DFT (PBEsol) run on FeIrAs in P-62m, on the lattice of FeCoAs finished: mean distance to the nearest neighbour = 2.275 Å, mean distance from the Ir site to its 12 nearest neighbours = 2.559 Å
rev-vdW-DF2 run on Pt3S8Sn in No. 12, in the SnPt3Se8 lattice (remark: doubtful: it relaxed to a cell whose proportions differ from the given one's by over 8%) finished: calculated band gap = 0.6 eV
DFT (PBEsol) run on CoNi3Si5V3 in No. 160 finished: net moment = 0.1 μB per atom
HSE06 hybrid DFT run on K2NaHfOF5 in I4mm finished: calculated band gap = 6.5 eV
HSE06+D3 run on Ar in No. 229, at 2 GPa finished: calculated band gap = 10.6 eV [expt.: Ar (Fm-3m) at ambient pressure: optical gap = 12.06 eV (n=1 exciton in vacuum-ultraviolet absorption)]
r²SCAN+D3(BJ)-ATM run on Y5CSe4 in I4/m finished: calculated band gap = 0.0 eV
r²SCAN+rVV10 run on C14H14N4O4 in P-1, at 1 GPa finished: calculated smallest direct gap = 1.913 eV
DD-r²SCANH run on Ga2N5Sc3 in No. 119 finished: calculated band gap = 3.5 eV
PET-MAD-S 1.6 (machine-learned potential) run on MoSi2W3 in No. 42 (remark: without LO-TO splitting) finished: top optical phonon = 481 cm⁻¹
r2SCAN meta-GGA run on stannite Cu2ZnSiTe4 in I-42m finished: energy of formation = -0.2 eV per atom
r²SCAN+rVV10 run on C12O12Ru4S4 in I-43m finished: calculated band gap = 2.7 eV
rVV10 run on BrH3Pb in No. 36 finished: volume = 19 Å³ per atom